{"formula": "Sr₂CrO₃H", "sg": "Immm", "xc": "DFT (r2SCAN)", "remark": "not the ground state", "mass density [g/cm^3]": 5.130, "mean nearest-neighbor separation [Å]": 2.074, "lattice parameter a [Å]": 3.583, "b lattice parameter [Å]": 3.911, "lattice parameter c [Å]": 12.77, "average nearest-neighbor distance at the 6-coordinate Cr site [Å]": 1.915}
{"formula": "TiGe", "sg": "P6̄m2", "case": "with the lattice vectors of SnGe", "xc": "rSCAN", "magnetic moment per atom [μB/atom]": 0.6}
{"formula": "ordered HfSSe₀.₅Te₀.₅", "sg": "Cm", "case": "at 2 gigapascals", "xc": "rev-vdW-DF2", "V/N [Å³/atom]": 24}
{"formula": "BaMgAg₂As₂O₈", "sg": "P3̄", "case": "with the lattice vectors of BaMgAg₂V₂O₈", "xc": "hybrid DFT (HSE06)", "electron effective mass m* [mₑ]": 0.36}
{"formula": "ordered Mg₀.₅Cd₀.₂₅Zn₀.₂₅Te", "sg": "Cm", "case": "-1% uniaxial deformation along [001]", "xc": "GW (G₀W₀@PBEsol)", "theoretical direct band gap [eV]": 2.289}
{"formula": "Hf₂InTe₄", "sg": "P2/m", "case": "+3% [010] uniaxial strain, lateral dimensions fixed", "xc": "DFT-PBEsol", "density of states within about 0.2 eV of the Fermi energy [states/eV per atom]": 0.415, "strain energy [meV/atom]": 4.997, "tension-positive uniaxial stress [GPa]": 1.712}
{"formula": "Bi2Se2Te", "sg": "R3m", "case": "+3% biaxial strain in the (0001) plane, other dimensions held", "xc": "GW (G₀W₀@PBE)", "theoretical direct band gap [eV]": 0.692, "expt.": "unstrained Bi2Se2Te (alloy, R-3m): band gap 0.25 eV (ARPES at 10-80 K)"}
{"formula": "Hg₄AgAl₃", "sg": "P4/mmm", "xc": "LDA (VWN)", "density of states within about 0.2 eV of the Fermi energy [states/eV per atom]": 0.363}